Computed values

## trigonal PtSe6SnTi (#149), atomically thin sheet, 1 layer
HSE06+BSE results
binding energy of the lowest Q = 0 exciton: 0.353 eV
E_opt (first bright exciton): 0.924 eV

## orthorhombic GeSe2 (#43)
PBEsol results
computed width of the largest electronic gap close to EF: 1.388 eV
computed energy gap between occupied and unoccupied states: 1.388 eV
lab value: GeSe2 (P21/c): band gap = 2.74 eV (at an unstated temperature)

## tetragonal ordered Ba2.5Ca0.5Mg2 (#123)
PBEsol results
lowest ω_opt(Γ) (< 0 if imaginary): 30.86 1/cm

## cubic ordered Ba0.25Sr0.75O (#221), As substituting for O (next to 6 Sr), 1 in 16
r²SCAN+D4 results
remark: doubtful: differences from other cells or methods may come from unequal k-meshes, smearings or other settings
largest atomic spin magnetic moment: 0.512 Bohr magnetons